Simulation summary

[PET-OMat-S (machine-learned potential)] Sr₂CuMn₃P₄ (P-4m2): ΔEf = -0.6 eV/atom
[rVV10] AgLa2O3H (Immm) (remark: doubtful: it includes the strain energy of another functional's geometry): ΔEf = -2.1 eV/atom
[MS-PBEl] ZrPd (P4/nmm): ΔEf = -0.6 eV/atom; vs observed: ZrPd (Cm): formation enthalpy -0.6353 eV/atom (high-temperature mixing calorimetry at 1400 K)
[DFT (r2SCAN)] FeCo₃Pd₄Ni₆ (Pm): ΔEf = 0.1 eV/atom
[PET-OMat-S (machine-learned potential)] Sn5S2Se2Te (R3m): ΔEf = -0.4 eV/atom
[DFT (r2SCAN)] FeCoNi (Pnma): ΔEf = 0.0 eV/atom
[mBEEF] PbGe2SSe2 (P3m1) (remark: doubtful: it includes the strain energy of another functional's geometry): ΔEf = -0.2 eV/atom
[SevenNet-0 (machine-learned potential)] Fe4Pt3Pd2 (C2/m): ΔEf = -0.2 eV/atom
[DFT-PBEsol] ordered Mg₀.₇₅Hg₀.₂₅S (Pmm2): ΔEf = -1.1 eV/atom
[DFT (LDA)] SrAgAuSiTe₃Se (P1) (remark: doubtful: it includes the strain energy of another functional's geometry): ΔEf = -0.4 eV/atom
[DFT (r2SCAN)] LaYSbP (R3m): ΔEf = -1.6 eV/atom
[DFT-PBEsol] Sc₂PdGa₂ (Amm2): ΔEf = -0.7 eV/atom
[MACE-MPA-0 (machine-learned potential)] ordered Ba₁.₅Sr₀.₅SnO₄ (Amm2): ΔEf = -2.5 eV/atom
[DFT-PBEsol] Pt₂NiCuAl₆ (Amm2): ΔEf = -0.6 eV/atom
[PBEsol+D3(BJ)] ordered In₀.₅Ga₀.₅S₀.₇₅Se₀.₂₅ (R3m) (remark: doubtful: it includes the strain energy of another functional's geometry): ΔEf = -0.7 eV/atom
[DFT-PBEsol] Ag₂CdSiS₃Te (Pc): ΔEf = -0.4 eV/atom
[PET-OMat-S (machine-learned potential)] Hf₂V₃Cu (R-3m): ΔEf = 0.0 eV/atom
[DFT-PBEsol] Ca₂CrRh₃ (R-3m): ΔEf = -0.2 eV/atom
[rev-vdW-DF2] ordered VSnS₁.₅Se₂.₅ (P3m1), FM: ΔEf = -0.5 eV/atom
[MS0] C₂₆H₁₆Se₂ (P2₁/c) (remark: doubtful: it includes the strain energy of another functional's geometry): ΔEf = 0.0 eV/atom
[rMS-RPBEl] Sr2HfMoO6 (Fm-3m) (remark: doubtful: a missing or small moment may come from starting with too little spin, or none): ΔEf = -2.7 eV/atom
[hybrid DFT (HSE06)] CaLaCu₂Si₄ (Amm2): ΔEf = -0.5 eV/atom
[RPA@r2SCAN] V₆RhPd (Pm-3): ΔEf = -0.3 eV/atom
[DFT-PBEsol] ordered Cd₀.₂₅Hg₀.₂₅Zn₀.₅Se (Pm): ΔEf = -0.5 eV/atom